Computed values

hcp germanium was studied in GGA-PBEsol (remark: without LO-TO splitting), where its maximum zone-center phonon frequency (no LO-TO splitting) equals 136 cm-1. Measurements on Ge (P63/mmc) find a highest zone-centre phonon of 299.4 cm⁻¹ (nanostructure, doped, polarised micro-Raman at room temperature).
Within PBEsol+D3, cubic aluminum arsenide (+1.5% biaxial strain in the (001) plane) is found to have an energy difference ΔE with respect to the unstrained lattice of 3.255 meV atom⁻¹ and an average in-plane stress (tensile positive) of 1.518 GPa.
Nb1 O5 Ta1 in #63 (at 2 GPa) was studied in GGA-PBE, where its electron effective mass m* equals 0.42 m0.
Al1 O6 Sc2 Y1 in #155 was studied in SCAN (remark: doubtful: it includes the strain energy of another functional's geometry), where its formation energy equals -3.56 eV per atom.
Al2 C4 Hf3 Nb3 in #156 was studied in GGA-PBE (remark: doubtful: it includes the strain energy of another functional's geometry), where its formation energy equals -0.72 eV per atom.
Co1 Ni1 Si4 in #12 (-1.5% uniaxial strain along [001]) was studied in GGA-PBE, where its longest Si–neighbour distance in the first coordination sphere equals 2.728 Å and its average transverse strain equals 0.474 %.
La3CoTiO8 in Cmcm was studied in PBE+U, where its net magnetization equals 0.31 Bohr magnetons per atom.
Hf3 O8 Zr1 in #38 (+0.8% uniaxial strain along [100]) was studied in GGA-PBEsol, where its electron effective mass m* equals 0.82 m0.
Cd4 Mn2 Sc5 in #55 was studied in GGA-PBE, where its net magnetization equals 0.46 Bohr magnetons per atom.
Within PBE+U, Cd1 La2 O6 V1 in #14 is found to have a formation energy of -3.01 eV per atom.
Within SevenNet-0+D3(BJ) (machine-learned potential), Sb2 Se1 Te1 in #156 is found to have an atomic volume of 29.3 A^3/atom.
Within r2SCAN meta-GGA, Fe1 Ga4 in #229 (remark: doubtful: it includes the strain energy of another functional's geometry) is found to have a formation energy of -0.02 eV per atom.
Within GGA-PBE, Hf1 O4 W1 in #7 is found to have a density of electronic states g(E) within roughly 0.4 eV on either side of the Fermi level of 0.339 states/eV per atom.
Ag1 Cs1 F3 in #140 (+2.4% biaxial strain in the (001) plane) was studied in r2SCAN meta-GGA, where its atomic volume equals 18.0 A^3/atom. When unstrained Ag1 Cs1 F3 (I4/mcm) is measured, the volume is 17.94 Å³/atom (diffraction).
MnAs (manganese arsenide) in #194 (started as P63/mmc) was studied in r2SCAN meta-GGA (remark: doubtful: the reference from which the result counts may be unsound), where its relative energy vs. the Pnma polymorph equals 0.13 meV atom⁻¹.
Within DFT-LDA, SiC (silicon carbide) in #216 (on the lattice of GeC) is found to have a K0 of 135 GPa. Experimentally, unstrained SiC (β (cubic), F-43m) has a bulk modulus of 224 GPa.
Within r2SCAN meta-GGA, Ge1 O6 Si2 in #21 (-2% biaxial strain in the (001) plane) is found to have a longest Ge–neighbour distance in the first coordination sphere of 1.723 Å and a lattice strain perpendicular to the (001) planes of 2.422 %.
Within HSE06@PBE, alpha-cristobalite silica (-0.5% uniaxial strain along [001]) is found to have a calculated smallest valence-to-conduction band gap at the same k-point of 7.327 eV. Measurements on unstrained SiO2 (P42/mnm) find an optical gap of 8.75 eV (single crystal, 290 K, optical absorption threshold).
Within MACE-MPA-0 (machine-learned potential), Mo1 N4 Nb1 Ti2 in #123 (remark: without LO-TO splitting) is found to have a maximum zone-center phonon frequency (no LO-TO splitting) of 512 cm-1.
As4 Si3 in #159 (-2.4% biaxial strain in the (0001) plane) was studied in GGA-PBEsol, where its unit-cell parameter a equals 9.799 Å, its lattice constant c equals 7.378 Å, its mass density equals 4.157 g/cc, its average nearest-neighbour interatomic distance equals 2.356 Å, its d_min(As–first shell) equals 2.345 Å and its longest As–neighbour distance in the first coordination sphere equals 2.427 Å.
Within MACE-MPA-0 (machine-learned potential), Cr1 Mo2 N6 Ta3 in #156 (+1% biaxial strain in the (0001) plane) is found to have an atomic volume of 10.4 A^3/atom.
Within r²SCAN+D3(BJ), Ga1 In1 S2 in #186 (+1.5% biaxial strain in the (0001) plane) is found to have a calculated smallest valence-to-conduction band gap at the same k-point of 1.180 eV.
C1 N4 Ti4 V1 in #71 (+1.6% biaxial strain in the (001) plane) was studied in r2SCAN meta-GGA, where its unit-cell parameter a equals 3.038 Å, its unit-cell parameter b equals 4.283 Å, its lattice constant c equals 14.85 Å, its mass density equals 5.335 g/cc, its average nearest-neighbour interatomic distance equals 2.114 Å and its d_min(N–first shell) equals 2.114 Å.
Within PET-OMat-S (machine-learned potential), Co2SiGe in P4/mmm is found to have an atomic volume of 11.7 A^3/atom.
Within GGA-PBEsol, Pb2ZrSnO6 in P4/mmm is found to have an electron effective mass m* of 0.28 m0.
Within GGA-PBEsol, B2 Nb2 O7 S1 in #8 (-2% biaxial strain in the (010) plane) is found to have an atomic volume of 9.7 A^3/atom.
S3 Se1 Te2 Zn6 in #156 (+1.6% biaxial strain in the (0001) plane) was studied in GGA-PBE, where its calculated smallest valence-to-conduction band gap at the same k-point equals 0.680 eV.
Co1 Ni1 Pt2 in #47 was studied in GGA-PBE, where its net magnetization equals 0.86 Bohr magnetons per atom.
Ag3Hg in Pm-3m was studied in vdW-DF-cx, where its density of electronic states g(E) within roughly 0.2 eV on either side of the Fermi level equals 0.257 states/eV per atom and its mean carrier speed at the Fermi energy equals 13.16 10⁵ m/s.
TlNaI2 in P4/mmm was studied in GGA-PBEsol (remark: doubtful: the cell is unstable against strain in DFT), where its second-order elastic constant C11 equals 44.15 GPa, its second-order elastic constant C12 equals 7.65 GPa, its second-order elastic constant C13 equals 9.19 GPa, its second-order elastic constant C33 equals 46.73 GPa and its second-order elastic constant C44 equals -13.12 GPa.
Within rVV10, GeS2 (germanium disulfide) in #72 (+2.4% biaxial strain in the (001) plane) is found to have an atomic volume of 27.1 A^3/atom. Experimentally, unstrained GeS2 (I-42d) has a volume of 22.88 Å³/atom (diffraction).
In4TeSe2S in P3m1 was studied in PET-OMat-S+D3(BJ) (machine-learned potential) (remark: without LO-TO splitting), where its maximum zone-center phonon frequency (no LO-TO splitting) equals 246 cm-1.